As measured, unstrained Ta2O5 (Pmmm) has a volume of 12.73 Å³/atom (diffraction). At the AM05 level, tantalum(V) oxide (Ta2O5) (space group No. 12) ((100) biaxial strain, ε = +2%) shows an atomic volume of 18.5 A^3/atom. At the PET-OMat-S (machine-learned potential) level, Mg2Pb3 (space group No. 166) shows an atomic volume of 28.1 A^3/atom. According to DFT (LDA), PbCdSn2Se4 (space group No. 10) ((001) biaxial strain, ε = -0.8%) has a minimum optical phonon frequency ω_min at the Γ point (imaginary modes negative) of 38.25 1/cm. At the GW (G₀W₀@r2SCAN) level, ScGa2AlN4 (space group No. 65) ((010) biaxial strain, ε = +3%) shows a calculated VBM–CBM gap of 1.40 eV. According to DFT (PBEsol), AlHfTaO6 (space group No. 102) has a θD from elastic constants of 563.0 K. At the hybrid DFT (HSE06) level, IrRh3 (space group No. 221) shows a N(E) within ~0.2 eV of EF of 0.954 states/eV per atom and an average Fermi velocity of 6.028 10⁵ m/s. At the MACE-MPA-0 (machine-learned potential) level, Hf2MoAg (space group P4/mmm) shows a minimum optical phonon frequency ω_min at the Γ point (imaginary modes negative) of 63.47 1/cm. At the MACE-MPA-0 (machine-learned potential) level, DyRuSi3 (space group No. 107) shows a K0 of 113 GPa. According to SOGGA11, scheelite-type BaMoO4 (space group I41/a) has an orientationally averaged electronic relative permittivity εr,∞ of 3.287, a directionally averaged long-wavelength refractive index of 1.813 and a birefringence n∥ − n⊥ relative to the optic axis of -0.012. According to hybrid DFT (HSE06), MgSb2 (space group No. 71) has a formation energy from the elements of -0.14 eV/atom. At the hybrid DFT (HSE06) level, SrCaBr2 (space group No. 166) shows a formation energy from the elements of -1.55 eV/atom. According to hybrid DFT (HSE06), MnCr2CuN (space group No. 123) has a calculated VBM–CBM gap of 0.00 eV. According to DFT (LDA), Ca2SnGeP4 (space group I-4) has an atomic volume of 23.4 A^3/atom. At the r2SCAN-L level, Ni2AuGa (space group No. 123) ((001) biaxial strain, ε = -2.4%) shows an atomic volume of 12.9 A^3/atom. In the lab, CaSO4 (anhydrite, Cmcm) shows a shear modulus of 29.1 GPa (isotropic polycrystalline average) and a Young's modulus of 79 GPa. At the DFT (PBEsol) level, calcium sulphate (CaSO4) (space group No. 141) shows a Voigt–Reuss–Hill shear modulus of 34.40 GPa, a Young's modulus (Voigt–Reuss–Hill average) of 90.01 GPa, a C11 of 142.2 GPa, a C12 of 13.76 GPa and a C13 of 51.21 GPa. According to PET-OMAD-S (machine-learned potential), NbCuNi6 (space group No. 65) ((001) biaxial strain, ε = -3%) (remark: without LO-TO splitting) has a highest optical phonon frequency at Γ of 310 1/cm. According to SevenNet-l3i5 (machine-learned potential), Mg4RhAu (space group P4/mmm) (remark: doubtful: it relaxed to a cell whose proportions differ from the given one's by over 8%) has a minimum optical phonon frequency ω_min at the Γ point (imaginary modes negative) of 57.51 1/cm. At the DFT (r2SCAN) level, MgCdB4C4 (space group No. 10) shows a me* of 0.52 mₑ. At the DFT (PBEsol) level, Ba2Au3Ga (space group Pmm2) (remark: without LO-TO splitting) shows a highest optical phonon frequency at Γ of 180 1/cm. At the DFT (PBEsol) level, SrMg2Ag3 (space group No. 191) shows a N(E) within ~0.4 eV of EF of 0.463 states/eV per atom. At the MACE-MPA-0 (machine-learned potential) level, titanium orthosilicate (TiSiO4) (space group No. 216) ((001) biaxial strain, ε = +1.5%) shows an atomic volume of 21.0 A^3/atom. At the r2SCAN+rVV10+SOC level, Ga6N2P3As (space group No. 156) ((0001) biaxial strain, ε = +2%) shows a N(E) within ~0.4 eV of EF of 0.046 states/eV per atom, a strain energy per atom of 9.151 meV atom⁻¹ and a mean in-plane normal stress in the tension-positive convention of 4.060 GPa. According to HSE06+D3(BJ), ZrSnSe2Te2 (space group Pm) has a N(E) within ~0.4 eV of EF of 0.198 states/eV per atom. At the hybrid DFT (HSE06) level, ZrNbWPd (space group No. 71) shows an atomic volume of 17.2 A^3/atom.